First-principles data

[LDA] Fe in I4/mmm: density of states within about 0.4 eV of the Fermi energy = 1.452 states/eV per atom, largest single-site spin moment (m_max) = 1.253 μB [observed: Fe (γ, Fm-3m): ordered moment = 0.7 μB (for Fe, neutron diffraction)]
[PBEsol] GaInO3 in R-3, No. 148, -0.5% biaxial strain in the (0001) plane: atomic volume = 11.1 Å³ per atom [observed: unstrained GaInO3 (P63/mmc): volume = 11.42 Å³/atom (diffraction)]